First-principles data

When TaAgO3 (R3c) is measured, the volume is 12.10 Å³/atom (diffraction). HSEsol gives TaAgO3 (R3c, rhombohedral) a cell volume per atom of 11.8 Å3/atom.

Measurements on SnTe (Fm-3m) find a C44 of 11.72 GPa (298 K). rVV10 predicts that rock-salt SnTe has a second-order elastic constant C33 of 113 GPa, a second-order elastic constant C44 of 15.9 GPa and a second-order elastic constant C66 of 15.9 GPa.

As measured, In2BaO4 (P21/c) has a band gap of 2.8 eV (monoclinic, powder, diffuse reflectance). HISS predicts that In2BaO4 (P21/c, monoclinic) (on the r2SCAN structure) has a calculated energy band gap of 3.55 eV.

revPBE+D3 gives CeWO4Cl (Pc) (remark: D3 may have made this false) a heat of formation of -2.50 eV atom⁻¹.

Experimentally, SnCoTi (F-43m) has a saturation moment per atom of 0.119 μB (C1_b half-Heusler). r2SCAN meta-GGA predicts that SnCoTi (F-43m, cubic) has a total magnetic moment per atom of 0.19 μB per atom.

MS2 gives MoVO5 (P4/n, tetragonal) (remark: in its own antiferromagnetic order) a total magnetic moment per atom of 0.00 μB per atom.

As measured, Mg2Cu (Fddd) has a volume of 18.22 Å³/atom (diffraction). vdW-DF-cx predicts that Mg2Cu (Fddd) has a cell volume per atom of 17.9 Å3/atom.

Experimentally, MgF2 (P42/mnm) has a highest zone-centre phonon of 515 cm⁻¹ (polarized Raman scattering at room temperature). HSEsol gives rutile MgF2 (P42/mnm) (remark: without LO-TO splitting) a maximum zone-center phonon frequency (no LO-TO splitting) of 520 cm⁻¹.

r2SCANh gives B2 AlRh (Pm-3m, cubic) a cell volume per atom of 13.1 Å3/atom.

Experimentally, Ba2SiO4 (Pnma) has a volume of 15.84 Å³/atom (diffraction). r2SCAN+D4 gives orthorhombic Ba2SiO4 a cell volume per atom of 15.8 Å3/atom.

Experiment gives Sb5O7I (P21/c) an optical gap of 3.3 eV (2MC, single crystal, 298 K, optical absorption edge). r2SCANh gives 2MC-Sb5O7I a calculated energy band gap of 3.68 eV.

revPBE+D3 gives ICl (P21/c) a calculated energy band gap of 1.63 eV.